1. Y₈CP₃S₄ (R3̄m, #166): HSE density of states within about 0.4 eV of the Fermi level 0.237 states/eV per atom
2. tetragonal PbTiO₃ (P4mm, #99), hafnium dopant on a lead site (Hf_Pb), 1 in 8: RS-DDH computed widest gap near the Fermi level 3.084 eV
3. delta′-Ti2N (I41/amd), (101) surface, 11.2 Å film: DFT-LDA density of states within about 0.2 eV of the Fermi level 0.772 states/eV per atom
4. ordered PbSnSTe₀.₇₅Se₀.₂₅ (Cm, #8): GGA-PBEsol energy of formation -0.42 eV/atom
5. ordered Hf₀.₈Zr₀.₂Se₂ (C2/m, #12), sheet, 1 layer: HSE06+D3 cleavage energy 0.25 J/m2
6. TiMo₅Ir₂ (P4̄m2, #115), neutral molybdenum-site vacancy (V_Mo) (next to 2 Ti), 32-atom cell: GGA-PBEsol density of states within about 0.4 eV of the Fermi level 1.003 states/eV per atom
7. chalcocyanite (CuSO₄), neutral interstitial copper (Cuᵢ), 48-atom cell, from the pure elements: r²SCAN+D3(BJ)-ATM (remark: not the ground state; doubtful: it includes the strain energy of another functional's geometry) defect formation energy 0.66 eV
8. V₃WMn₄ (Pmmm, #47), neutral manganese antisite on the vanadium site (Mn_V) (8-fold site), 32-atom cell, from the pure elements: r²SCAN (remark: doubtful) defect formation energy 0.69 eV
9. Pt₃S₂Se₂Te₂ (P3m1, #156): r²SCAN+D3(BJ) density of states within about 0.4 eV of the Fermi level 0.258 states/eV per atom
10. ordered Ta₀.₅Nb₀.₅W (P4/mmm, #123): r²SCAN+SOC density of states within about 0.4 eV of the Fermi level 0.750 states/eV per atom
11. Co2Sb3 (R-3c), neutral N interstitial, 30-atom cell: r²SCAN largest shift of a host atom 0.165 Å
12. CeMo₂CSi₂ (P4/mmm, #123): r²SCAN density of states within about 0.4 eV of the Fermi level 1.184 states/eV per atom
13. ordered Ta₀.₅Nb₁.₅CN (P6̄m2, #187), neutral tantalum-site vacancy (V_Ta), 32-atom cell: r²SCAN mean outward shift of the defect site's first shell of neighbours 0.026 Å, largest shift of a host atom 0.054 Å
14. K₂CuNbS₄ (Fddd, #70): r²SCAN lattice constant a 5.544 Å, lattice constant b 13.19 Å, lattice constant c 23.22 Å, density 2.838 g/cm³, mean distance to the nearest neighbour 2.570 Å, shortest distance between two atoms 2.288 Å; vs expt.: a = 5.585, b = 13.132, c = 23.126 Å (diffraction, on the paper's own axes)
15. CdSnZn₂Te₄ (C2/m, #12), (100) surface, 20.5 Å film: optPBE-vdW density of states within about 0.2 eV of the Fermi level 0.153 states/eV per atom
16. YRh₂As₂ (P4/nmm, #129), (100) surface, 4.2 Å film: HSE computed band gap 0.00 eV
17. MgLa6Sn (P4/mmm): GGA-PBEsol energy of formation -0.27 eV/atom
18. Sc₃PdAl₃Si₂ (P31m, #157): HSE density of states within about 0.4 eV of the Fermi level 0.330 states/eV per atom
19. La₃Ti₄O₁₂ (Amm2, #38), neutral lanthanum-site vacancy (V_La) (site 1 of 3), 38-atom cell, from the pure elements: SOGGA (remark: doubtful: it includes the strain energy of another functional's geometry) defect formation energy 7.28 eV
20. Ti₄CuAl₅ (P3m1, #156), neutral titanium-site vacancy (V_Ti) (site 4 of 4), 40-atom cell, from the pure elements: GGA-PBEsol defect formation energy 2.50 eV
21. Ba2TiRuO6 (P4/mmm): PBEsol+DMFT largest lasting moment of a d shell in the paramagnet 0.928 μB, largest instantaneous moment of a d shell 1.754 μB
22. TaNb₄VN₆ (R3, #146), neutral niobium-site vacancy (v_Nb) (site 2 of 2), 48-atom cell, from the pure elements: GGA-PBEsol defect formation energy 2.47 eV
23. HfZrTi3N5 (I4mm), C substituting for N (next to 1 Hf, 4 Ti and 1 Zr), 20% C: r²SCAN+SOC density of states within about 0.4 eV of the Fermi level 0.360 states/eV per atom
24. La₄AsPTe₂ (Pmm2, #25): PET-OMAD-S (machine-learned potential) transverse speed of sound in a polycrystal 1.971 km/s, elastic Debye temperature 210.9 K